DFT results

- V-Rh-Ga compound VRh3Ga2 (space group P4/mmm, #123), cadmium-on-gallium substitution, 1 out of 8: r2SCAN lattice constant a 2.867 Å, lattice constant c 10.02 Å, mean distance from the doped site to its 12 nearest neighbours 2.753 Å, change in volume per atom 1.784 %
- 6H-Ba4Ta2O9 (space group P63/m, #176): r2SCAN lattice constant a 6.095 Å, lattice constant c 16.53 Å; vs lab value: a = 6.189, c = 16.128 Å (diffraction)
- CsSnSb (space group P3m1), Te substituting for Sb, 1 in 9: r2SCAN lattice constant a 4.570 Å, lattice constant c 7.000 Å, mean distance from the doped site to its 3 nearest neighbours 3.127 Å, change in volume per atom 0.608 %
- tantalum niobium vanadium carbide (Ta2Nb2V3C7) (space group R-3m, #166), silicon-on-carbon substitution (next to 6 V), x_Si = 4.76%: r2SCAN lattice constant a 3.114 Å, lattice constant c 52.56 Å, mean distance from the doped site to its 6 nearest neighbours 2.388 Å, change in volume per atom 2.491 %
- Ag-Al compound Ag4Al3 (space group I4mm, #107), nickel-on-aluminum substitution (site 3 of 3), 1 out of 15: r2SCAN lattice constant a 2.838 Å, lattice constant c 28.50 Å, mean distance from the doped site to its 12 nearest neighbours 2.801 Å, change in volume per atom -1.377 %
- Hg2Zn4S3Se3 (space group P3m1, #156), bismuth-on-mercury substitution (site 2 of 2), 1 out of 8: r2SCAN lattice constant a 4.023 Å, lattice constant c 20.20 Å, mean distance from the doped site to its 4 nearest neighbours 2.736 Å, change in volume per atom 1.669 %
- HgZnS2 (space group Pmc21), Bi substituting for Zn, 1 in 8: r2SCAN lattice constant a 4.057 Å, lattice constant b 7.019 Å, lattice constant c 6.612 Å, mean distance from the doped site to its 4 nearest neighbours 2.708 Å, change in volume per atom 4.365 %
- Ir-Pt-Ni-Al compound IrPtNi4Al6 (space group P1, #1): r2SCAN lattice constant a 2.913 Å, lattice constant b 6.527 Å, lattice constant c 8.287 Å
- Ag2CuSbSe4 (space group I-42m, #121), magnesium-on-silver substitution, 1 out of 8: r2SCAN lattice constant a 5.805 Å, lattice constant c 12.30 Å, mean distance from the doped site to its 4 nearest neighbours 2.592 Å, change in volume per atom 0.526 %
- magnesium lead sulfide (Mg2Pb5S7) (space group C2/m, #12): r2SCAN lattice constant a 7.008 Å, lattice constant b 4.047 Å, lattice constant c 23.82 Å
- Ga-Sn-Bi compound GaSnBi (space group I4mm, #107): r2SCAN lattice constant a 3.475 Å, lattice constant c 12.86 Å, density 8.501 g/cm³, mean distance to the nearest neighbour 3.092 Å, shortest distance between two atoms 3.052 Å
- SnGeO3 (space group P21/c, #14): r2SCAN+rVV10 lattice constant a 6.875 Å, lattice constant b 9.081 Å, lattice constant c 5.799 Å, density 4.533 g/cm³, mean distance to the nearest neighbour 1.833 Å, β of the conventional cell 104.4 °
- hafnium zirconium titanium nitride (HfZr2Ti5N8) (space group R3m, #160), carbon-on-nitrogen substitution (site 3 of 8), x_C = 12.5%: r2SCAN lattice constant a 3.099 Å, lattice constant c 60.60 Å, mean distance from the doped site to its 6 nearest neighbours 2.148 Å, change in volume per atom 0.879 %
- cadmium zinc telluride (Cd2ZnTe3) (space group Pm, #6), iodine-on-tellurium substitution (site 5 of 6), 1 out of 12: r2SCAN lattice constant a 7.971 Å, lattice constant b 4.568 Å, lattice constant c 11.13 Å, mean distance from the doped site to its 4 nearest neighbours 3.013 Å, change in volume per atom 2.639 %
- OII-HfO2, copper-on-hafnium substitution, 1 out of 16: r2SCAN (remark: doubtful) lattice constant a 5.563 Å, lattice constant b 3.291 Å, lattice constant c 6.470 Å, mean distance from the doped site to its 9 nearest neighbours 2.340 Å, change in volume per atom -0.343 %
- wurtzite SiC, gold-on-silicon substitution, x_Au = 6.25%: r2SCAN lattice constant a 3.102 Å, lattice constant c 5.104 Å, mean distance from the doped site to its 4 nearest neighbours 2.145 Å, change in volume per atom 2.885 %
- Ta-W-Mo compound TaW2Mo (space group Imm2, #44): r2SCAN lattice constant a 3.193 Å, lattice constant b 4.519 Å, lattice constant c 9.021 Å
- Mg-Pt-Pd compound MgPtPd2 (space group P4/mmm, #123), nickel-on-palladium substitution, 1 out of 16: r2SCAN lattice constant a 3.930 Å, lattice constant c 3.900 Å, mean distance from the doped site to its 12 nearest neighbours 2.736 Å, change in volume per atom -0.804 %
- TiIrAl2 (space group I-4m2): r2SCAN lattice constant a 3.903 Å, lattice constant c 7.709 Å, density 8.316 g/cm³, mean distance to the nearest neighbour 2.743 Å, shortest distance between two atoms 2.743 Å
- NbPt6In (space group P4/mmm): r2SCAN lattice constant a 3.997 Å, lattice constant c 7.976 Å
- In3BN4 (space group P63mc, #186), phosphorus-on-nitrogen substitution (site 1 of 2), 1 out of 16: r2SCAN lattice constant a 6.687 Å, lattice constant c 5.402 Å, mean distance from the doped site to its nearest neighbour 1.996 Å, change in volume per atom 3.984 %
- tantalum chromium germanide (TaCrGe), (10-10) slab, around 12 Å in thickness, indices relative to the ordered structure's axes: PBEsol lattice constant a 3.301 Å, lattice constant b 6.694 Å, mean distance to the nearest neighbour 2.491 Å, height between the outermost atoms 10.17 Å
- Sr4Pt2Au (space group R-3m): r2SCAN lattice constant a 5.238 Å, lattice constant c 25.78 Å, density 7.625 g/cm³, mean distance to the nearest neighbour 3.194 Å, shortest distance between two atoms 3.181 Å
- Cs5AuBr4 (space group I4/mmm): HSE06 lattice constant a 5.210 Å, lattice constant c 36.86 Å, density 3.920 g/cm³, mean distance to the nearest neighbour 3.673 Å, shortest distance between two atoms 3.666 Å